When Ba2Cd2BiAsF2 in P4mm (1 + 1 superlattice) is calculated with DFT-PBE, the theoretical density is 6.606 g/cm3, the ⟨dNN⟩ is 2.787 Å, the length of lattice vector a is 4.575 Å, the unit-cell edge length c is 9.863 Å, the average distance from Bi to its 4 nearest neighbors is 3.004 Å and the average distance from As to its 4 nearest neighbors is 2.847 Å. We ran DFT (LDA) on a two-dimensional (2D) nanosheet of TaS2 (two layers, parallel, S over a deeper S) and found that its electron work function is 5.34 eV. We ran SevenNet-l3i5 (machine-learned potential) on Li2SrTaNbO7 in P4/mmm (2 + 2 superlattice) and found that its formation energy from the elements is -2.71 eV per atom. We ran DFT-PBE on Ga2AlAs2Sb in #44 (remark: doubtful: the gap is so narrow that the bands may be inverted) and found that its conduction-band effective mass is 0.02 m0. We ran DFT-PBEsol on CuTaO3 in R-3c and found that its incompressibility is 237 GPa. When K2SeBr6 (Fm-3m) is measured, the volume is 30.91 Å³/atom (diffraction). When K2SeBr6 in #225 is calculated with DFT-PBE, the volume is 33.9 Å³/atom. When PdIr in #187 (3 + 3 superlattice) is calculated with DFT-PBE, the volume is 14.9 Å³/atom. We ran PBE+D3(BJ) on ZrTiCl8 in #3 (1 + 1 superlattice) (remark: doubtful) and found that its conduction-band effective mass is 5.57 m0.